Simulation summary

hybrid DFT (HSE06) gives CsGdZnTe3 (Cmcm, no. 63) a calculated smallest valence-to-conduction band separation at the same k-point of 2.19 eV. Experimentally, it has an optical gap of 2.13 eV (at an unstated temperature, by optical absorption, on a single crystal). HSE06+D3 gives GeS2 (germanium disulfide) (P42/nmc, no. 137) a calculated smallest valence-to-conduction band separation at the same k-point of 2.51 eV, a calculated band gap with SOC of 2.35 eV, a theoretical density of 3.53 g cm⁻³ and a formation energy with respect to competing phases of 17 meV per atom. As measured, GeS2 (orthorhombic, Fdd2) has a density of 2.94 g/cm³ (single crystal). As measured, GeS2 (phase not stated) has a band gap of 3.4 eV.